First-principles data

| compound | space group | system | method | atomic volume [Å³/atom] | expt. |
|---|---|---|---|---|---|
| ordered BiSe0.5S1.5 | Cmc2_1 | - | vdW-DF-cx | 24.9 | - |
| YSn2O3Cl | P4/nmm | - | r2SCAN+rVV10 | 17.2 | - |
| Sr2FeAlO5 | Ima2 | - | r2SCAN+U | 13.1 | - |
| MnFe4Sb12 | Im-3 | - | r2SCAN | 22.8 | - |
| BaGeF6 | R-3m | - | r2SCAN+rVV10 | 13.5 | volume = 13.63 Å³/atom (diffraction) |
| CsNbWO5F2 | Pmn21 | - | r2SCAN+rVV10 | 15.6 | - |
| ordered Ga0.25Al0.75N | I-42m | - | r2SCAN | 10.7 | - |
| FeGaB | Cmcm | - | r2SCAN | 10.3 | - |
| Tl2Zn3Mo6O16 | R-3m | - | r2SCAN | 13.4 | - |
| NiTi11O24 | C222 | - | r2SCAN+U | 11.3 | - |
| Na4Ni7O16 | P-1 | - | PBEsol | 11.0 | - |
| La2PdO4 | I4_1/acd | - | HSE06 | 15.0 | La2PdO4 (I4/mmm): volume = 14.82 Å³/atom (diffraction) |
| TaW2C2N | Amm2 | without spin polarization | r2SCAN | 10.6 | - |
| Ra2Ba2CuAsS3 | P63/mmc | - | r2SCAN | 31.7 | - |
| Mg3Mn2Ti5N10 | P2_1/m | - | r2SCAN | 9.6 | - |
| Mn2FeNi6Ir3 | P-3m1 | - | r2SCAN | 12.2 | - |
| stannite-type Cu2MgSnSe4 | - | - | r2SCAN+rVV10 | 23.7 | - |
| Al15Ti8IrO40 | P1 | - | HSE06 | 10.2 | - |
| LiZn2InTe4 | I-4 | - | HSE06 | 30.8 | - |
| Na2La2Ti2SiO10 | I4/mmm | - | r2SCAN | 11.8 | - |
| Ag2GeO3 | I4/m | - | r2SCAN | 17.5 | - |
| Ti10ON10 | P4/mmm | - | r2SCAN | 10.6 | - |
| BeGaSiN3 | Cc | - | r2SCAN | 9.3 | - |
| AgAuInGaO4 | P2/c | - | HSE06 | 13.3 | - |